Simulation summary

Cd3SeTe2 (space group Imm2), on the lattice of Hg3SeTe2 by PET-OMat-S (machine-learned potential) -> K0 33 GPa
Ge₄SSe₃ (space group Pmc2₁), under uniaxial strain of -1% in the [100] direction by rev-vdW-DF2 -> direction-averaged hole mass mh (harmonic mean) 0.381 m0, strain energy 0.345 meV per atom, σ_uniaxial (tensile > 0) -0.515 GPa
sodium tantalum niobium oxide (Na₂TaNbO₆) (space group Fm3̄m), under uniaxial strain of +2% in the [110] direction by r²SCAN -> electron effective mass m* 0.44 m0
GeSi2O6 (space group C2), +3.6% biaxial strain in the (010) plane by HSE -> calculated Eg 6.1 eV
Cd2HgF6 (space group P-3m1) by rSCAN -> electron effective mass m* 0.42 m0
potassium bismuth tin oxide (KBiSn₂O₆) (space group C2/m) by MACE-MPA-0 (machine-learned potential) -> K0 76 GPa
FeCo3PtNi3 (space group Pmm2) by GGA-PBE -> calculated Eg 0.0 eV
indium gallium aluminum nitride (In₂Ga₂AlN₅) (space group C222₁) by AM05 -> direction-averaged hole mass mh (harmonic mean) 0.282 m0
TaW3Mo2 (space group Cm), -1% uniaxial strain along [010] by CHGNet 0.3.0 (machine-learned potential) -> mean atomic volume 16 Å^3/atom
scandium nitride (ScN) (space group P6₃/mmc), +1.5% (0001) biaxial strain by PBE0 -> calculated minimum vertical band gap 2.992 eV; vs measured: unstrained ScN (rock-salt, Fm-3m): smallest direct gap 2.1 eV
TiVO4 (space group I-4m2), started as Imm2 by GGA-PBEsol (remark: doubtful: it includes the strain energy of another functional's geometry) -> ΔE relative to P21/c 10.30 meV per atom
Br₃Cd₂HgI₃ (space group I4̄m2), at p = 0.5 GPa by PBE+D3(BJ) -> lattice constant a 4.868 Å, c 24.67 Å, volumetric mass density 5.941 g/cc, mean distance to the closest neighbouring atom 2.897 Å, distance from bromine to the closest atom in its first coordination shell 2.845 Å, longest Br–neighbour distance in the first coordination sphere 3.443 Å
half-Heusler BiLuNi (space group F4̄3m), -0.5% (001) biaxial strain by GGA-PBEsol -> volumetric mass density 11.82 g/cc, mean distance to the closest neighbouring atom 2.723 Å, distance from lutetium to the closest atom in its first coordination shell 2.723 Å, longest Lu–neighbour distance in the first coordination sphere 2.723 Å, (001) out-of-plane strain 0.266 %
D022 Al₃Ti, at p = 4.5 GPa by GGA-PBEsol -> lowest zone-center optical phonon frequency (negative if imaginary) 215.2 cm-1
LaTaO4 (space group P-4m2) by LAK -> calculated minimum vertical band gap 3.233 eV
calcium titanium tin oxide (Ca₂TiSnO₆) (space group Pmm2) by GGA-PBE -> heat of formation -2.6 eV per atom
scandium indium nitride (Sc₄InN₅) (space group R3̄m) by GGA-PBEsol -> electron effective mass m* 0.36 m0
Sb₂SeTe₂ (space group R3m), under uniaxial strain of +1% in the [112̄0] direction by r²SCAN+D3(BJ) -> lattice constant a 4.195 Å, c 30.03 Å, volumetric mass density 6.248 g/cc, mean distance to the closest neighbouring atom 2.943 Å, distance from antimony to the closest atom in its first coordination shell 2.811 Å, longest Sb–neighbour distance in the first coordination sphere 3.175 Å
zirconium titanium vanadium nitride (ZrTiVN₃) (space group P3m1), under uniaxial strain of -0.8% in the [11̄00] direction by r²SCAN -> lattice constant a 3.050 Å, c 7.441 Å, volumetric mass density 6.396 g/cc, mean distance to the closest neighbouring atom 2.127 Å, distance from nitrogen to the closest atom in its first coordination shell 2.091 Å, longest N–neighbour distance in the first coordination sphere 2.253 Å
CdSn2CuO4 (space group P4mm) by rev-vdW-DF2 -> heat of formation -1.0 eV per atom
indium niobium sulfide (InNbS₄) (space group R3̄m) by PET-MAD-S 1.6 (machine-learned potential) -> mean atomic volume 20 Å^3/atom
Ta-Nb-Mo compound TaNbMo (space group P3m1) by optB88-vdW -> N(E) within ~0.2 eV of EF 0.924 states/eV per atom, mean magnitude of the group velocity on the Fermi surface 4.951 10⁵ m/s
yttrium titanium oxide (YTiO₃) (space group R3c) by LDA (remark: without LO-TO splitting) -> top zone-centre optical mode 582 cm-1; vs measured: YTiO3 (Pnma): highest zone-centre phonon 650 cm⁻¹ (single crystal, 80 K, polarized Raman scattering)
beta-BiI (space group C2/m), +3.6% biaxial strain in the (100) plane by r²SCAN+D3(BJ) -> mean atomic volume 43 Å^3/atom; vs measured: unstrained BiI (C2/m): volume 39.78 Å³/atom (diffraction)